First-principles data

At the Stillinger-Weber (force field) level, 18R-SZn shows a volume of 19.8 A^3/atom. Measurements on SZn (8-layer polytype, P63mc) find a volume of 19.71 Å³/atom (diffraction).

According to DFT (r2SCAN), Ag₄Au₃Co₂In₃ (P3m1) has a magnetic moment of 0.31 μ_B/atom.

According to DFT (r2SCAN), ordered ZrTaSi₀.₂₅Ge₀.₇₅ (Pm) has a ρ of 10.07 g/cm³, an average nearest-neighbor distance ⟨dNN⟩ of 2.688 angstrom, a lattice parameter along the a axis of 7.031 angstrom, a cell length b of 3.663 angstrom, a length of lattice vector c of 8.546 angstrom and a lattice angle β of the conventional cell of 90.20 °.

At the DFT (r2SCAN) level, BaS₄SrTi (P2₁/m) (remark: doubtful) shows a mh* (harmonic average over directions) of 1.172 m_e.